## Sc2InN3 in No. 71
AM05 results
remark: doubtful
hole mass (harmonic mean over directions): 0.577 m_e

## MgCu3O4 in No. 215, P = 12 GPa
CHGNet 0.3.0 (machine-learned potential) results
volume: 10.9 Å³ per atom

## cubic perovskite lead titanate, starting from the Pm-3m structure
MACE-MPA-0 (machine-learned potential) results
bulk modulus: 176 GPa
experiment: PbTiO3 (tetragonal perovskite, P4mm): bulk modulus 85.7 GPa (X-ray diffraction)

## cubic perovskite SrTaO3
BLYP results
volume: 13.9 Å³ per atom

## Li2TaNbO6 in No. 83
PET-OMAD-S (machine-learned potential) results
volume: 11.3 Å³ per atom

## HfZr2TiO8 in No. 115
PBEsol results
energy of formation: -3.41 eV per atom

## HfSi2N4 in No. 6
GFN1-xTB (tight binding) results
volume: 12.6 Å³ per atom

## perovskite potassium zinc fluoride in No. 221, +1% strain applied along the [001] axis
PBEsol results
lowest optical phonon at the zone centre (negative if imaginary): 117.8 cm⁻¹
mean electronic relative permittivity: 2.403
long-wavelength refractive index (mean over directions): 1.550
birefringence (extraordinary less ordinary index): 0.001
experiment: unstrained KZnF3 (Pm-3m): electronic permittivity 2.17 (single crystal, infrared reflectivity at room temperature), refractive index 1.53 (at 589 nm)

## In6P5As in No. 8, +2% strain applied along the [001] axis
PBEsol results
mean electron mass: 0.03 electron masses

## lanthanum yttrium oxide in No. 156, P = 7.5 GPa
PBE0@PBE results
calculated band gap: 6.64 eV

## Li2PdGa in No. 216
vdW-DF2 results
lowest optical phonon at the zone centre (negative if imaginary): 109.7 cm⁻¹

## BeHgZn2Te4 in No. 5
PBEsol results
mean electron mass: 0.09 electron masses

## Cu2BiSb in P-6m2, -3% biaxial strain in the (0001) plane, other dimensions held
PET-OMAD-S (machine-learned potential) results
energy relative to the unstrained cell: 22.49 meV/atom
mean in-plane stress, positive in tension: -6.613 GPa

## CuAl3 in No. 221
r²SCAN results
longitudinal speed of sound in a polycrystal: 6.369 km/s
transverse speed of sound in a polycrystal: 3.316 km/s
elastic Debye temperature: 451.2 K

## W2MoO9 in No. 164, +1.2% isotropic strain within the (11-20) plane
PBEsol results
remark: doubtful
hole mass (harmonic mean over directions): 1.768 m_e

## titanium diselenide in No. 164, lattice fixed to that of SnSe2
PBE+D3(BJ) results
mean distance to the nearest neighbour: 2.630 Å
mean distance from the Ti site to its 6 nearest neighbours: 2.630 Å

## In3Au5O4 in C2/m
PBEsol results
mean distance from the Au site to its 2 nearest neighbours: 2.036 Å

## fcc tin
r²SCAN+SOC results
remark: doubtful: it includes the strain energy of another functional's geometry
energy relative to the β-tin structure: 119.3 meV/atom

## WCr3O8 in No. 6
r²SCAN results
remark: doubtful: it includes the strain energy of another functional's geometry
energy of formation: -2.19 eV per atom

## ordered AlP0.5As0.5 in No. 160
PBE+D3 results
volume: 21.8 Å³ per atom

## α-BaSnP2O8, -1.5% strain applied along the [010] axis
vdW-DF-C09 results
volume: 13.6 Å³ per atom
experiment: unstrained BaSnP2O8 (C2/m): volume 14.13 Å³/atom (293 K, diffraction)

## lithium nitride in No. 191, -1% strain applied along the [0001] axis
PBEsol results
calculated band gap: 1.11 eV
experiment: unstrained Li3N (hexagonal alpha-Li3N, P6/mmm): band gap 2.18 eV (single crystal, optical measurement)

## ScTi3Al12 in No. 99
r²SCAN results
volume: 16.0 Å³ per atom

## TiNiP2S6 in No. 5
rev-vdW-DF2 results
remark: doubtful
hole mass (harmonic mean over directions): 1.414 m_e